First-principles data

| Compound | Symmetry | Case | Functional | Result | experiment |
|---|---|---|---|---|---|
| Tl3SbS3 | No. 160 | - | GGA-PBEsol | lowest q = 0 optical phonon frequency ν_opt (minus sign if imaginary) 32.76 1/cm; average κL at 300 K 0.355 W/m·K; basal-plane (⊥ c) lattice thermal conductivity at T = 300 K 0.382 W/m·K; κL,c(300 K) 0.299 W/m·K; average κL at 300 K (isotopically pure) 0.355 W/m·K | thermal conductivity = 0.42 W/(m K) (300 K) |
| Tl4H2SeSBr2 | No. 6 | - | GW (G0W0@HSE06) | calculated Eg 2.92 eV | - |
| BaZnTe2O7 | Ama2 | -3% biaxial strain in the (001) plane | HSE06 hybrid DFT | largest Ba–ligand distance in the first coordination shell 2.928 Å; ε⊥ (normal to the (001) plane) 1.217 % | - |
| ScAu2Sn | No. 139 | - | DFT-LDA | average DOS within approximately ±0.2 eV of the Fermi level 0.366 states/eV per atom; average band velocity magnitude at EF 8.627 10⁵ m/s | - |